Computed values

With HSE06, we obtain for Se in P3121 a theoretical minimum direct band gap of 1.125 eV. In experiments on it, the smallest direct gap is 1.95 eV (at an unstated temperature).

Calculations on K2Zn3P2Cl2 in Ima2 with PBE0@PBE yield a theoretical minimum direct band gap of 3.729 eV.

Calculations on ScLuAl2O6 in P-3m1 with HSE06 yield a theoretical minimum direct band gap of 5.761 eV.

Calculations on orthorhombic TiLa2O5 (-1% biaxial strain in the (010) plane) with r²SCAN0 yield a theoretical minimum direct band gap of 6.394 eV.

Calculations on AuInS3 in Cc (on the lattice of AuGaS3) with PBE+D3(BJ) (remark: doubtful: the gap is so narrow that the bands may be crossed or inverted) yield a theoretical minimum direct band gap of 0.065 eV.

With PBE, we obtain for GaInN2 in Pmn21 (-1% uniaxial strain along [010]) a theoretical minimum direct band gap of 0.348 eV. In experiments on In0.5Ga0.5N (alloy, wurtzite, P63mc), the band gap is 1.75 eV (film, 295 K, optical absorption).

Calculations on GeSi5C6 in P3m1 with GFN1-xTB (tight binding) yield a theoretical minimum direct band gap of 3.059 eV.

Calculations on GeSiO4 in R-3m with HSE06@PBE yield a theoretical minimum direct band gap of 5.623 eV.

Calculations on SrLaGaO4 (strontium lanthanum gallate) in I4mm (+0.5% biaxial strain in the (110) plane) with HSE06@PBE yield a theoretical minimum direct band gap of 5.434 eV.

Calculations on GaAlIn2O6 in R3 with PBE yield a theoretical minimum direct band gap of 2.094 eV.

With HSE06@PBE, we obtain for ZrSi3O8 in C2 (+3% shear strain between [010] and [100]) a theoretical minimum direct band gap of 6.954 eV.

Calculations on anti-Ruddlesden–Popper Ca4As2O in I4/mmm with PBEsol+D4+SOC yield a theoretical minimum direct band gap of 1.236 eV.

Calculations on orthorhombic tridymite (SiO2) in C2221 (-0.75% biaxial strain in the (001) plane) with HSE06@PBE yield a theoretical minimum direct band gap of 7.461 eV. Experimentally, unstrained SiO2 (P42/mnm) has an optical gap of 8.75 eV (single crystal, 290 K, optical absorption threshold).

With PBE0@PBE, we obtain for a sheet of Bi2S3 (-2% biaxial strain in its plane) a theoretical minimum direct band gap of 2.696 eV.

With rev-vdW-DF2, we obtain for Bi2Sb2S3Te3 in R3m a theoretical minimum direct band gap of 0.418 eV.

With GW (G0W0@PBE), we obtain for Al2Ga2P3As in Amm2 (+5.4% shear strain between [001] and [010]) a theoretical minimum direct band gap of 1.895 eV.

Calculations on galena (lead sulfide) (+1.2% uniaxial strain along [001]) with revPBE yield a theoretical minimum direct band gap of 0.715 eV. In experiments on unstrained PbS (rocksalt, Fm-3m), the smallest direct gap is 0.41 eV (300 K, direct).

With r2SCAN, we obtain for MgCd4S5 in I-4 a theoretical minimum direct band gap of 1.988 eV.

Calculations on Li2Cu2NCl in Immm (+1.5% biaxial strain in the (010) plane, other dimensions held) with PBE0 yield a theoretical minimum direct band gap of 3.466 eV.

With rSCAN, we obtain for Ge3Si in P3m1 (+1.5% biaxial strain in the (0001) plane) a theoretical minimum direct band gap of 0.243 eV.

With LDA, we obtain for 1T-hafnium disulfide a theoretical minimum direct band gap of 1.572 eV.

Calculations on tetragonal perovskite barium titanate (+1.6% biaxial strain in the (110) plane) with r2SCAN yield a theoretical minimum direct band gap of 2.595 eV. In the lab, unstrained BaTiO3 (tetragonal, P4mm) shows a smallest direct gap of 3.05 eV (single crystal, 298 K, from k^2 extrapolation, optical absorption edge).

Calculations on Ge5SiN8 in I-4 (+3% biaxial strain in the (001) plane) with HSE06@PBE yield a theoretical minimum direct band gap of 3.001 eV.

Calculations on InSc6YN8 in C2/m (+3% biaxial strain in the (001) plane) with PBEsol yield a theoretical minimum direct band gap of 0.318 eV.